Task: estimate the SevenNet-l3i5+D3(BJ) (machine-learned potential) result for BiSbO4 (space group #65) (at 12 GPa).
Answer: lowest optical phonon at the zone centre (negative if imaginary) -71.55 cm⁻¹

Q: What does DFT (r2SCAN) give for yttrium scandium indium nitride (YScIn2N4) (space group #8) (+3% shear strain between [001] and [010]) (remark: doubtful)?
A: The hole mass (harmonic mean over directions) is 0.575 m_e.

Q: What does DFT (PBEsol) give for Hg5STe4 (space group Cm) (on the lattice of Cd5STe4)?
A: The mean distance to the nearest neighbour is 2.725 Å and the mean distance from the Hg site to its 4 nearest neighbours is 2.759 Å.

Q: What does PET-OMAD-S (machine-learned potential) give for FeSi-type CoSi (remark: without LO-TO splitting)?
A: The top optical phonon is 434 cm-1.
Experiment gives it a highest zone-centre phonon of 423.4 cm⁻¹ (B20 cubic, single crystal, 40 K, inelastic neutron scattering).

Q: What does MACE-MPA-0+D3(BJ) (machine-learned potential) give for ordered BaZr0.5Ti0.5O3 (space group #25) (started as Pmm2)?
A: The energy of formation is -3.4 eV/atom.

Task: estimate the DFT (PBE) result for HgTe (space group P3221).
Answer: lowest optical phonon at the zone centre (negative if imaginary) 15.50 cm⁻¹

Task: estimate the DFT (LDA) result for MoSSe (space group #187) (-1.5% uniaxial strain along [11-20]).
Answer: hole mass (harmonic mean over directions) 0.839 m_e, energy relative to the unstrained cell 2.800 meV/atom and uniaxial stress, positive in tension -3.271 GPa

Task: estimate the revPBE result for V3PdCu3Zn intermetallic (space group #99).
Answer: energy of formation 0.0 eV/atom